Simulation summary

Task: estimate the r²SCAN result for ordered ScTa0.5Nb0.5O4 [P1].
Answer: ρ_calc 5.770 g/cm^3, mean distance to the closest neighbouring atom 1.944 Å, cell parameter a 6.990 Å, cell length b 7.086 Å and length of lattice vector c 7.436 Å

Q: What does GGA-PBEsol give for TiMoAl4 [Amm2]?
A: The volume per atom is 15 A^3/atom.

Task: estimate the GGA-PBEsol result for InSc2BN4 [Cm] (+1.5% equibiaxial strain in (010)).
Answer: me* 0.18 m0

Q: What does GGA-PBEsol give for MgTiCo6C2 [P4/mmm]?
A: The E_f is -0.2 eV atom⁻¹.

Q: What does r²SCAN give for a sheet of LaZrBr2 (+1.2% biaxial strain in its plane)?
A: The density of states within about 0.2 eV of the Fermi energy is 1.067 states/eV per atom, the energy relative to the unstrained structure is 1.788 meV/atom and the average in-plane stress (tensile positive) is 0.895 N/m.

Task: estimate the LDA result for wurtzite ZnS [P63mc].
Answer: softest optical mode frequency at q = 0 (negative if unstable) 70.91 cm^-1

Experiment gives KTaO3 (Pm-3m) a density of 7.022 g/cm³ (cubic perovskite, calculated from crystal structure) and a = 3.989 Å (cubic perovskite).
Q: What does GGA-PBEsol give for KTaO3 [Pm-3m]?
A: The ρ_calc is 7.025 g/cm^3, the mean distance to the closest neighbouring atom is 2.158 Å, the cell parameter a is 3.987 Å and the average nearest-neighbor distance at the 6-coordinate K site is 2.819 Å.

Q: What does HSE give for Hf3GeO8 [P2/m] (at 3 GPa)?
A: The computed Eg is 4.2 eV.

Q: What does GGA-PBEsol give for Co3Ni2Si10 [C2/m] (-4.5% equibiaxial strain in (001))?
A: The longest center-to-vertex distance in the Co coordination polyhedron is 2.300 Å and the out-of-plane strain ε⊥ for the (001) orientation is 4.577 %.

Q: What does r2SCAN+D3(BJ) give for B6N5P [Amm2]?
A: The volume per atom is 10 A^3/atom.

Q: What does GGA-PBEsol give for rhombohedral Ba2BiTaO6 (-3% equibiaxial strain in (10-10))?
A: The energy relative to the unstrained structure is 16.62 meV/atom and the average in-plane normal stress (+ tensile, − compressive) is -6.052 GPa.

Q: What does SevenNet-0 (machine-learned potential) give for K5NBr2 [P4/mmm]?
A: The softest optical mode frequency at q = 0 (negative if unstable) is 28.26 cm^-1.

Q: What does HSE06@PBE give for ZnSnO2 [P4mm]?
A: The computed lowest direct band-gap energy E_dir is 2.426 eV.

Q: What does rev-vdW-DF2 give for GaB5N3As3 [P3m1] (at 4.5 GPa)?
A: The density of states within about 0.4 eV of the Fermi energy is 0.121 states/eV per atom.

Q: What does HSE06@PBE give for Pb3S2Se [P-3m1]?
A: The computed lowest direct band-gap energy E_dir is 0.603 eV.

Task: estimate the r²SCAN result for CdCo3O4 [P3m1].
Answer: computed Eg 0.0 eV

Task: estimate the AM05 result for ordered Ta0.25Nb0.75As0.25P0.75 [Pmm2] (+0.75% [100] uniaxial strain) (remark: doubtful).
Answer: density of states within about 0.2 eV of the Fermi energy 0.113 states/eV per atom

Task: estimate the GGA-PBE result for a sheet of CrS2.
Answer: mean distance to the closest neighbouring atom 2.292 Å, out-of-plane distance between the outermost atoms 2.943 Å, cell parameter a 3.043 Å and average nearest-neighbor distance at the 6-coordinate Cr site 2.292 Å

As measured, TiAl (P4/mmm) has a formation enthalpy of -75 kJ/mol, or -0.389 eV/atom (298 K).
Task: estimate the MACE-MPA-0 (machine-learned potential) result for TiAl [P-6m2].
Answer: E_f -0.3 eV atom⁻¹

When W0.5Mo0.5SeS (alloy, P63/mmc) is measured, the optical gap is 1.74 eV (nanostructure, UV-Vis absorbance).
Q: What does GFN1-xTB (tight binding) give for ordered W0.5Mo0.5SeS [P-6m2] (remark: doubtful: it relaxed to a cell whose proportions differ from the given one's by over 8%)?
A: The computed Eg is 0.5 eV.

Q: What does GGA-PBE give for Li3SbNi2O6 [C2/m] (C2/m order with 56% unlike pairs)?
A: The E_f is -1.5 eV atom⁻¹.

Q: What does PET-OMat-S (machine-learned potential) give for Ni2CN [P4/mmm]?
A: The softest optical mode frequency at q = 0 (negative if unstable) is -292.9 cm^-1.

Task: estimate the GGA-PBE result for TiNiSi2 [P4/mmm] (+2.4% uniaxial strain along [001], other dimensions held).
Answer: density of states within about 0.2 eV of the Fermi energy 0.520 states/eV per atom, average electron speed at the Fermi level 4.056 10⁵ m/s, energy relative to the unstrained structure 5.758 meV/atom and uniaxial stress (+ tensile, − compressive) 5.766 GPa

Task: estimate the GGA-PBE result for Sc5In2N7 [C2/m] (+1.6% equibiaxial strain in (010)).
Answer: computed lowest direct band-gap energy E_dir 0.912 eV

Experimentally, Ag3Sn (Pmmn) has a formation enthalpy of -18.8 kJ/mol (extrapolated from measurements at 327 to 427 K, at 298 K, by electromotive force measurements).
Task: estimate the GGA-PBEsol result for epsilon-Ag3Sn.
Answer: E_f -0.1 eV atom⁻¹

Q: What does GGA-PBEsol give for a freestanding sheet of WS2 (tungsten(IV) sulfide)?
A: The work function Φ is 5.6 eV.

Q: What does mBJ give for Pb2BiNbO6 [I4/m]?
A: The mh* (harmonic average over directions) is 0.454 m0.

Task: estimate the GFN1-xTB (tight binding) result for Ge2Si [P-3m1].
Answer: volume per atom 23 A^3/atom

Task: estimate the GGA-PBE result for ZrHf3O8 [P2/m].
Answer: mh* (harmonic average over directions) 2.019 m0

Q: What does GGA-PBEsol give for ordered Zr0.5Ti0.5Si [Pm]?
A: The cell parameter a is 5.137 Å, the cell length b is 3.702 Å, the length of lattice vector c is 13.43 Å, the ρ_calc is 5.077 g/cm^3, the mean distance to the closest neighbouring atom is 2.527 Å and the interaxial angle β in the conventional cell is 90.65 degrees.

Task: estimate the PBE+D3(BJ) result for TaNBr [P-3m1].
Answer: E_f -0.5 eV atom⁻¹

Task: estimate the optB88-vdW result for La2PN [P4/mmm].
Answer: GH 54.64 GPa, Hill Young's modulus EH 134.7 GPa, single-crystal elastic constant C11 155.0 GPa, single-crystal elastic constant C12 57.84 GPa, single-crystal elastic constant C13 37.94 GPa and single-crystal elastic constant C33 178.6 GPa